KNbO3 in P4mm by PBE (remark: without LO-TO splitting) → highest zone-center phonon frequency 639 cm-1; vs experimental value: KNbO3 (orthorhombic perovskite, Amm2): highest zone-centre phonon = 600 cm⁻¹ (ceramic, 300 K, Raman)